Co1 O5 Ru1 Sr1 [#15] was studied in r2SCAN+U (remark: without LO-TO splitting), where its highest-frequency Γ mode without LO–TO splitting equals 794 cm^-1.

Al2 Mg2 N4 Sr1 [#8] was studied in r2SCAN (remark: without LO-TO splitting), where its highest-frequency Γ mode without LO–TO splitting equals 775 cm^-1.

Within r2SCAN, CsNdO2 [P63/mmc] (remark: without LO-TO splitting) is found to have a highest-frequency Γ mode without LO–TO splitting of 451 cm^-1.

BaLaCuTe2S [Cmcm] was studied in r2SCAN+rVV10 (remark: has imaginary modes; without LO-TO splitting), where its highest-frequency Γ mode without LO–TO splitting equals 286 cm^-1.

Ba2 La2 Ni1 O12 W2 [#166] was studied in r2SCAN+U (remark: has imaginary modes; without LO-TO splitting), where its highest-frequency Γ mode without LO–TO splitting equals 857 cm^-1.

Within r2SCAN, F1 In1 Mo1 O4 [#12] (remark: without LO-TO splitting) is found to have a highest-frequency Γ mode without LO–TO splitting of 993 cm^-1.

weberite-type La3TaO7 [Cmcm] was studied in r2SCAN (remark: has imaginary modes; without LO-TO splitting), where its highest-frequency Γ mode without LO–TO splitting equals 843 cm^-1.

Within r2SCAN+rVV10, DyCo(CN)6·4H2O [Cmcm] (remark: without LO-TO splitting) is found to have a highest-frequency Γ mode without LO–TO splitting of 3745 cm^-1.

Measurements on Ba3(PO4)2 (R-3m) find a highest zone-centre phonon of 1043 cm⁻¹ (powder, Raman). mazorite (Ba3(PO4)2) was studied in r2SCAN (remark: without LO-TO splitting), where its highest-frequency Γ mode without LO–TO splitting equals 1044 cm^-1.

Mg1 Ni1 O2 [#141] was studied in r2SCAN+U (remark: without LO-TO splitting), where its highest-frequency Γ mode without LO–TO splitting equals 520 cm^-1.

Within r2SCAN+U, PbCo2(HPO4)(PO4)(OH)·H2O [#11] (remark: has imaginary modes; without LO-TO splitting) is found to have a highest-frequency Γ mode without LO–TO splitting of 3795 cm^-1.

Experiment gives Cu4 O3 (I41/amd) a highest zone-centre phonon of 651 cm⁻¹ (film, micro-Raman). Cu4 O3 [#141] was studied in PBEsol+U (remark: without LO-TO splitting), where its highest-frequency Γ mode without LO–TO splitting equals 656 cm^-1.

Within r2SCAN+U, CuCr3(PO4)4 [Pm] (remark: without LO-TO splitting) is found to have a highest-frequency Γ mode without LO–TO splitting of 1150 cm^-1.

marcasite-type CrSb2 was studied in r2SCAN (remark: without LO-TO splitting), where its highest-frequency Γ mode without LO–TO splitting equals 262 cm^-1.

Within r2SCAN, Mg3 O8 Ta2 [#15] (remark: without LO-TO splitting) is found to have a highest-frequency Γ mode without LO–TO splitting of 838 cm^-1.

O5 Ta1 V1 [#14] was studied in r2SCAN (remark: without LO-TO splitting), where its highest-frequency Γ mode without LO–TO splitting equals 1068 cm^-1.

In1 Li2 Rh1 [#216] was studied in r2SCAN (remark: without LO-TO splitting), where its highest-frequency Γ mode without LO–TO splitting equals 386 cm^-1.

H2 Na2 Ni3 O10 P2 [#12] was studied in r2SCAN+U (remark: without LO-TO splitting), where its highest-frequency Γ mode without LO–TO splitting equals 3499 cm^-1.

Within r2SCAN, As1 Li1 Mg1 [#216] (remark: without LO-TO splitting) is found to have a highest-frequency Γ mode without LO–TO splitting of 327 cm^-1.

Ag1 Bi1 Ca1 F6 [#102] was studied in r2SCAN (remark: has imaginary modes; without LO-TO splitting), where its highest-frequency Γ mode without LO–TO splitting equals 485 cm^-1.

Ga1 O1 P1 Se3 [#1] was studied in r2SCAN (remark: without LO-TO splitting), where its highest-frequency Γ mode without LO–TO splitting equals 962 cm^-1.

Within r2SCAN, PdF4 [Fdd2] (remark: without LO-TO splitting) is found to have a highest-frequency Γ mode without LO–TO splitting of 669 cm^-1.

Experiment gives WSi2 (I4/mmm) a highest zone-centre phonon of 450 cm⁻¹ (film, Raman scattering). α-WSi2 was studied in r2SCAN (remark: without LO-TO splitting), where its highest-frequency Γ mode without LO–TO splitting equals 457 cm^-1.

Within r2SCAN, Ca3 Hf2 N6 Zr1 [#12] (remark: without LO-TO splitting) is found to have a highest-frequency Γ mode without LO–TO splitting of 627 cm^-1.